Q: What does PBE give for W₂CoB₂ (Immm) (-1% uniaxial deformation along [100])?
A: The calculated electronic band gap is 0.00 eV.

Q: What does r²SCAN give for BaAl₂ZrO₆ (R32) (P = 8 GPa)?
A: The calculated electronic band gap is 3.55 eV.

Q: What does LDA give for La2Zr2O7 (Fd-3m) (-3% uniaxial strain along [110])?
A: The calculated electronic band gap is 3.71 eV.

Q: What does LDA give for vacancy-ordered double perovskite rubidium hexabromostannate (Fm3̄m) ((110) plane strained biaxially by +3%, remaining dimensions unchanged)?
A: The calculated electronic band gap is 0.56 eV.

Q: What does revTPSS give for Pb₂HfNbO₆ (P4/mmm)?
A: The calculated electronic band gap is 0.00 eV.

Q: What does LDA give for Nowotny–Juza lithium zinc arsenide?
A: The calculated electronic band gap is 0.79 eV.
When it is measured, the band gap is 1.51 eV.

Task: estimate the r²SCAN result for K₄ZnBiAs (R3m) (+0.5% equibiaxial strain in (101̄0)).
Answer: calculated electronic band gap 0.88 eV

Q: What does HSEsol give for a freestanding sheet of V₂O₅ (vanadium(V) oxide) (biaxially strained in plane by +1.5%)?
A: The calculated electronic band gap is 2.83 eV.

Q: What does r2SCANh give for GeSb₂Se₄ (R3m)?
A: The calculated electronic band gap is 0.46 eV.

Q: What does r²SCAN give for Cs2K3AgO2Te (P-4m2)?
A: The calculated electronic band gap is 1.45 eV.

Task: estimate the PBEsol result for Co₂Al₁₃Pb (Amm2).
Answer: calculated electronic band gap 0.00 eV

Task: estimate the PBE0@PBE result for ordered LiCl₀.₈Br₀.₂ (Immm) (P = 2.5 GPa).
Answer: calculated electronic band gap 7.96 eV

Task: estimate the r²SCAN result for GeScSbSe₂Te₂ (I4̄m2) (+2.4% uniaxial deformation along [001], cell otherwise fixed).
Answer: calculated electronic band gap 0.00 eV

Q: What does HSE06 give for SrIn₂As₂ (P6₃/mmc) (-2.4% uniaxial deformation along [112̄0])?
A: The calculated electronic band gap is 0.37 eV.

Q: What does HSE06+D3(BJ) give for ordered Sc₀.₅In₀.₅N (R3̄m) (+3% uniaxial deformation along [11̄00])?
A: The calculated electronic band gap is 2.86 eV.

Q: What does GW (G₀W₀@PBE) give for ordered Ga₀.₇₅Al₀.₂₅P₀.₇₅As₀.₂₅ (P3m1)?
A: The calculated electronic band gap is 1.70 eV.

Task: estimate the PBE result for TbNi₄Si (Cmmm) (-0.5% equibiaxial strain in (001)).
Answer: calculated electronic band gap 0.00 eV

Task: estimate the r²SCAN result for Nb₅CN₄ (R3̄m) (P = 6 GPa).
Answer: calculated electronic band gap 0.00 eV

Q: What does LDA give for TiCrAlC (P3m1) (33% unlike-species pairs, P3m1 ordering)?
A: The calculated electronic band gap is 0.00 eV.

Task: estimate the HSE06 result for Sn6SSe2Te3 (C2) (remark: doubtful: the step to a band edge, which was taken from another method's bands, may not hold here).
Answer: calculated electronic band gap 0.00 eV

Q: What does PBE0 give for Na₂NbPO₆ (R32)?
A: The calculated electronic band gap is 4.27 eV.

Q: What does PBE give for RuW7 (Im-3m) (+0.8% uniaxial strain along [111])?
A: The calculated electronic band gap is 0.00 eV.

Q: What does PBE+D3(BJ) give for InBN₂ (R3) (P = 10 GPa)?
A: The calculated electronic band gap is 0.00 eV.

Q: What does r²SCAN give for ordered GeS₀.₅Se₀.₅ (P2₁/m) (+1.2% equibiaxial strain in (001))?
A: The calculated electronic band gap is 1.33 eV.
In experiments on unstrained GeS0.5Se0.5 (alloy, Pnma), the band gap is 1.38 eV (polarised absorption and photoreflectance).